Calculated properties

Within MACE-MPA-0+D3(BJ) (machine-learned potential), CaIMgP (R3m) is found to have a V/N of 26 A^3/atom.
BP2Sc (P-3m1) was studied in PET-OMat-S (machine-learned potential) (remark: doubtful: it includes the strain energy of another functional's geometry), where its heat of formation equals -0.4 eV atom⁻¹.
When unstrained BiSbO4 (C2/c) is measured, the volume is 12.86 Å³/atom (293 K, diffraction). Within PET-OMat-S (machine-learned potential), kyawthuite (bismuth antimonate) (C2/c) (ε_biax = -1% in the (001) plane) is found to have a V/N of 14 A^3/atom.
Experiment gives Nb3Pb (Pm-3n) a volume of 18.30 Å³/atom (diffraction). Within PBEsol, A15 Nb3Pb (Pm-3n) is found to have a V/N of 19 A^3/atom.
Within PBE, HfO8Si2Zr (Pm) (remark: doubtful) is found to have a hole effective mass m_h* harmonically averaged over directions of 2.623 m_e.
ordered Sn1.5Ge1.5N4 (R-3m) was studied in PBEsol, where its electron band mass equals 0.14 m_e.
Within PBEsol, Ca2PH (P3m1) is found to have an electron band mass of 1.14 m_e.
Within HSE06, a two-dimensional crystal of SSeSnZn (-2% in-plane uniaxial strain perpendicular to the shortest lattice vector) (remark: doubtful) is found to have a valence band maximum below the vacuum level of 5.1 eV.
Co2InNi (I4/mmm) was studied in LDA (remark: doubtful: it includes the strain energy of another functional's geometry), where its heat of formation equals 0.1 eV atom⁻¹.
C2GeSi2Sn (P3m1) was studied in SevenNet-0 (machine-learned potential), where its elastic modulus C44 equals 37.74 GPa.
AlN6Sc3Y2 (C2/m) was studied in PBE (remark: doubtful: the gap is so narrow that the bands may be inverted), where its electron band mass equals 0.25 m_e.
Within LAK, BaCaHf2O6 (P4/mmm) is found to have a heat of formation of -3.7 eV atom⁻¹.